c-BP; DFT (PBEsol); modulus of rigidity (Hill average) 163.6 GPa; aggregate Young's modulus Y (VRH) 371.1 GPa; C11 346.0 GPa; C12 80.73 GPa; C44 188.2 GPa; vs experimental value: shear modulus = 157 GPa (polycrystal, derived from nanoindentation modulus and X-ray bulk modulus), Young's modulus = 362 GPa (polycrystal, nanoindentation), C11 = 354 GPa (single crystal, picosecond interferometry at room temperature), C12 = 100 GPa (zincblende, 298 K, Brillouin scattering), C44 = 160 GPa (zincblende, 298 K, Brillouin scattering)
HfSiTe, sheet, +1% biaxial strain in its plane; optB88-vdW; wavenumber of the lowest-lying optical phonon at the Brillouin zone centre (negative if imaginary) 42.64 1/cm